First-principles data

Compound & Symmetry & System & Theory & Remark & Magnetization M [μB per atom] & measured \\
\hline
cubic CoO & Fm$\bar{3}$m, no. 225 & - & MVS & - & 1.5 & - \\
YMoW$_{3}$Cu$_{3}$O$_{12}$ & R$\bar{3}$, no. 148 & - & r2SCAN & - & 0.0 & - \\
WMoVSe$_{6}$ & Cm, no. 8 & freestanding sheet, 2 layers & r2SCAN+D3(BJ) & - & 0.1 & - \\
TaCrB4 & P6/mmm & (11-20) surface, 9.2 Å film & HSE06 & doubtful: the result may owe much to the strain of another method's geometry & 0.3 & - \\
Rb$_{2}$NaMnO$_{4}$(010) surface & P2$_{1}$/m, no. 11 & 11.9 Å film & r2SCAN & - & 0.2 & - \\
TiNi$_{4}$Al$_{5}$(110) surface & P4/mmm, no. 123 & 4.0 Å film & r2SCAN & - & 0.1 & - \\
TlMnSbI6 & P312 & - & PBEsol & - & 0.6 & - \\
UCrO$_{4}$(001) surface & P2$_{1}$/c, no. 14 & 10.7 Å film & PBEsol & - & 0.7 & - \\
ZrV$_{2}$B$_{2}$(100) surface & I4/mmm, no. 139 & 5.1 Å film & mBEEF & doubtful & 0.4 & - \\
SmScSi(001) surface & I4/mmm, no. 139 & 7.8 Å film & r2SCAN & - & 2.0 & - \\
CrRh2 & P-62m & (10-10) surface, 12.2 Å film & PBEsol & - & 0.2 & - \\
Ta$_{3}$WMn$_{2}$ & - & (101) surface slab, about 12 Å thick ({310} on the underlying cubic axes) & r2SCAN & - & 0.3 & - \\
TiAl3-type VPt$_{3}$ & - & - & SCAN+rVV10 & - & 0.3 & saturation moment per atom 0.025 μB (4.2 K, high-field magnetization to 150 kOe) \\
Mn$_{7}$AsP$_{3}$ & P$\bar{6}$m2, no. 187 & - & r2SCAN & - & 1.8 & - \\
Co5Al & P-62m & (10-10) surface, 3.7 Å film & r2SCAN & - & 1.5 & - \\
hexagonal HoH$_{3}$O$_{3}$ & - & - & PBEsol & - & 0.6 & net moment 1.09 μB/atom (along c, by magnetisation measurements, on a single crystal) \\